As₃Ga₆InP₄ (Cm), neutral As vacancy (site 3 of 3), 42-atom cell, from the pure elements by PET-OMat-S (machine-learned potential) -> defect formation enthalpy ΔHf 2.91 eV
CuGdO₃ (Pnma), (100) facet, 9.4 Å film by r²SCAN -> magnetic moment 1.40 μB/atom
AuCu₂Sn₄ (R3̄m) by optB88-vdW (remark: doubtful: it includes the strain energy of another functional's geometry) -> E_form 0.04 eV per atom
Al₅InP₃Sb₃ (P3m1), Zn dopant on an In site, 1 in 4 by mBEEF (remark: doubtful: it includes the strain energy of another functional's geometry) -> energy of substitution -0.52 eV
Al₃PdSi₂Y₃, thin (101̄0)-oriented layer, about 12 Å thick (on the ordered crystal's own axes), with Lu for the outermost Y by PBEsol -> mean nearest-neighbour (NN) spacing 2.698 Å, thickness t measured between outermost atomic centres 10.61 Å, nearest-neighbor distance between a substituted site and the rest of the film 2.779 Å
MnPPt₅ (P4/mmm) by HSE06 -> DOS within ~0.4 eV of EF 0.317 states/eV per atom, DOS spin polarization near EF 13.22 %, maximum atom-resolved spin moment 4.458 μ_B [experiment: ordered moment 3.051 μB (for Mn, 9 K, powder neutron diffraction)]
Bi₂Ni₄Sb₂Zr₃ (Fmm2), Nb dopant on a Zr site (site 2 of 2), 1 in 9 by PET-OMat-S (machine-learned potential) -> energy of substitution 1.48 eV
Se₈SnTi₂Zr (P2/m), ultrathin sheet, 1 layer by r²SCAN+D3(BJ) -> ionization potential 5.83 eV
MgSb₂Zr (P3̄m1) by PBEsol -> elastic tensor component C13 51.90 GPa, elastic tensor component C33 110.5 GPa, elastic tensor component C44 57.91 GPa, ν (Hill average) 0.281, longitudinal sound speed in the polycrystalline material 4.337 km s⁻¹, transverse acoustic velocity vT in polycrystalline form 2.395 km s⁻¹
BaPdS₂ (Cmcm), Sb dopant on a S site, 1 in 16 by PBEsol -> total magnetic moment per cell 1.001 μ_B, maximum atom-resolved spin moment 0.238 μ_B
ordered CaAuP₀.₅Sb₀.₅ (P3m1) by PET-OMat-S (machine-learned potential) (remark: without LO-TO splitting) -> ω_max(Γ) 200 cm-1
Mg₂Rh₂Si (P4/mbm) by HSE06 -> DOS within ~0.2 eV of EF 0.344 states/eV per atom
Co₂Pt (I4₁/amd), (001) facet, 16.4 Å film by N12 -> work function φ 4.76 eV
Hf₂Se₆Sn, neutral antisite Hf on the Sn sublattice in a sheet, 36-atom cell by HSE06 -> thickness t measured between outermost atomic centres 3.127 Å, average outward displacement of the defect's nearest neighbors -0.026 Å, maximum host-atom displacement 0.027 Å
BeP₂ (C2/c) by PBEsol -> computed Eg (direct) 0.820 eV
ordered Mg₀.₂₅Zn₀.₅Hg₀.₂₅Se₀.₂₅Te₀.₇₅ (Pm) by HSEsol -> effective mass of electrons 0.11 m0
Sr2Rh4InAs3 (C222) by r²SCAN -> lattice parameter a 6.035 Å, lattice parameter b 6.043 Å, lattice parameter c 10.58 Å
Zr7Te (Fm-3m), Cl substituting for Te, 1 in 4 by HSE06 -> energy of substitution 2.03 eV
Ag₄Au₄Li₃ (Cm) by PET-OMAD-S (machine-learned potential) -> bulk modulus 94 GPa
Ba2BiNbO6 (C2/m) by LDA (remark: doubtful) -> effective mass of electrons 0.48 m0
GaLa₆Sb₂, thin (101̄0)-oriented layer, about 15 Å thick (on the ordered crystal's own axes) by HISS -> DOS within ~0.2 eV of EF 0.993 states/eV per atom
Ba₂LiO₆Ru (Fm3̄m), (110) facet, 5.6 Å film by PBEsol -> work function φ 4.66 eV
MnO₆Pt₃ (Cmmm), neutral Pt vacancy (6-fold site), 30-atom cell by r²SCAN (remark: not the ground state) -> average outward displacement of the defect's nearest neighbors 0.271 Å, maximum host-atom displacement 0.467 Å
ordered Hf₀.₆Ti₀.₄N (I4/mmm) by r²SCAN -> E_form -1.89 eV per atom
CaLaSe₂ (I4₁/amd) by optPBE-vdW -> DOS within ~0.4 eV of EF 0.444 states/eV per atom
AgBa₃Sr₃Zn₂ (P31m), neutral B in an interstitial position, 27-atom cell by PBEsol+D3(BJ) -> DOS within ~0.4 eV of EF 1.112 states/eV per atom
TaB2 (I41/amd) by rVV10 -> DOS within ~0.2 eV of EF 0.301 states/eV per atom
La3NPBi (P21/m) by optPBE-vdW (remark: doubtful: it includes the strain energy of another functional's geometry) -> E_form -1.37 eV per atom
BCaIr (C2/m) by PBEsol -> DOS within ~0.4 eV of EF 0.288 states/eV per atom
LiCN₄H₂O, B dopant on a C site in a sheet, 1 in 4 by HSE06 -> ionization potential 5.57 eV
CsInBr3 (R-3), (10-10) surface, 9.4 Å film by HISS -> electron affinity 3.93 eV
As₃Cd₄Na (R3̄m), Hg dopant on a Cd site (3-fold site), 1 in 16 by HSE06 -> DOS within ~0.4 eV of EF 0.040 states/eV per atom